LiAg2Al (Fm-3m) by DFT (PBE) -> cell volume per atom 16.0 A^3/atom; vs experiment: volume = 15.74 Å³/atom (diffraction)
ordered In$_{0.75}$Al$_{0.25}$Sb (Cm), Cm ordered phase, 38% dissimilar pairs by r2SCAN meta-GGA -> E$_{form}$ -0.24 eV atom⁻¹
Ta$_{2}$Nb$_{2}$CN$_{3}$ (Cmmm) by PET-MAD-S 1.6 (machine-learned potential) -> incompressibility 285 GPa
SnCuAg$_{2}$ (Pmm2), +2% biaxial strain parallel to (001) by DFT (PBE) -> cell volume per atom 18.2 A^3/atom